Calculated properties

| Formula | Symmetry | System | Theory | Remark | Result | experiment |
|---|---|---|---|---|---|---|
| orthorhombic HfTaAl | Ima2, No. 46 | - | MACE-MPA-0 (machine-learned potential) | doubtful: it relaxed to a cell whose proportions differ from the given one's by over 8%; without LO-TO splitting | top zone-centre optical mode 311 cm-1 | - |
| tetragonal AlGa2PSb2 | I-4m2, No. 119 | same cell size and shape as AlGa2PAs2 | r2SCAN meta-GGA | - | mean NN distance 2.396 Å; average of the 4 shortest interatomic distances from the Sb site 2.490 Å | - |
| tetragonal KCoO2 | P4/nmm, No. 129 | - | r2SCAN+rVV10 | not the ground state | volume per atom 14 Å3/atom | volume 14.36 Å³/atom (diffraction) |
| monoclinic Cs2BaCd2Se4 | C2/m, No. 12 | - | DFT (PBEsol) | without LO-TO splitting | top zone-centre optical mode 194 cm-1 | - |
| tetragonal InGaN2 | P-4m2, No. 115 | - | r2SCAN meta-GGA | - | bulk modulus B_0 163 GPa | - |
| orthorhombic Pt5PdGe2Si | Amm2, No. 38 | - | r2SCAN meta-GGA | - | density of states within about 0.2 eV of the Fermi energy 0.212 states/eV per atom | - |
| PdAl2Se4 | I-42m | - | DFT (PBEsol) | - | volume per atom 23 Å3/atom | - |
| tetragonal Mg2HgO3 | P42/mmc, No. 131 | - | PET-MAD-S 1.6 (machine-learned potential) | - | lowest zone-center optical phonon frequency (negative if imaginary) -49.81 cm-1 | - |